Computed values

DFT (PBEsol) predicts that zircon-type LuVO$_4$ (space group I4$_1$/amd, no. 141) (remark: without LO-TO splitting) has a highest Γ-point phonon frequency of 907 cm⁻¹. Experiment gives it a highest zone-centre phonon of 900 cm⁻¹ (single crystal, polarized micro-Raman spectroscopy).

PBEsol on HSE06 bands + spin-orbit coupling gives Al2BPAs2 (space group P3m1) a basal-plane hole mobility at 300 K of 482.6 cm²/(V s), a μ$_h$ along c at 300 K of 149.5 cm²/(V s), an average hole mobility in the strained plane at 300 K of 482.6 cm²/(V s) and a μ$_h$ (300 K, perpendicular to the strained plane) of 149.5 cm²/(V s).

HSE06 hybrid DFT gives Nb2Pt (space group P4/nmm) a V/N of 17.0 Å^3/atom.

GW (G0W0 from r2SCAN) gives indium gallium selenide (In$_3$GaSe$_4$) (space group R3m, no. 160) ((0001) in-plane biaxial strain of +3%) a calculated direct band gap of 0.562 eV.

PBEsol+DMFT predicts that Y$_3$Pt$_2$NiGa$_3$ intermetallic (space group P$\bar{6}$2m, no. 189) has a largest screened d-shell local moment in the paramagnetic phase of 0.052 Bohr magnetons, a maximum equal-time d-shell moment of 1.013 Bohr magnetons and a quasiparticle mass renormalization of 1.044.

optPBE-vdW predicts that Fr$_2$Cs$_3$HBr$_4$ (space group Cm, no. 8) (remark: doubtful) has a direction-averaged hole mass m$_h$ (harmonic mean) of 2.728 m_e.

HSE06 hybrid DFT gives La2ZrTaGe2 (space group Immm) a density of electronic states g(E) within roughly 0.2 eV on either side of the Fermi level of 0.741 states/eV per atom, a G$_H$ of 33.44 GPa, a polycrystalline Young's modulus (Hill) of 84.26 GPa, a Poisson's ratio (Voigt–Reuss–Hill average) of 0.260, a longitudinal acoustic velocity (polycrystalline average) of 3.629 km s⁻¹ and a polycrystalline shear wave velocity of 2.067 km s⁻¹.

r2SCAN meta-GGA gives Sc$_2$Zr$_2$CoNiZn$_2$ (space group I4mm, no. 107) (external pressure of 8 GPa) a calculated electronic band gap of 0.00 eV.

evGW0@r2SCAN predicts that Zn2GeSiN4 (space group I-4) has a calculated direct band gap of 4.416 eV.

DFT (PBEsol) gives TiSi2-type RuAl$_2$ (remark: doubtful: the gap is so narrow that the bands may be crossed or inverted) a calculated direct band gap of 1.220 eV.

DFT (PBEsol) predicts that cadmium zinc telluride (CdZn$_3$Te$_4$) (space group R3m, no. 160) (uniaxial [11$\bar{2}$0] strain of +1.5%) has a wavenumber of the lowest-lying optical phonon at the Brillouin zone centre (negative if imaginary) of 27.67 cm⁻¹.

r2SCAN+rVV10 predicts that HfTe2 (space group P63mc) has a density of electronic states g(E) within roughly 0.2 eV on either side of the Fermi level of 0.200 states/eV per atom.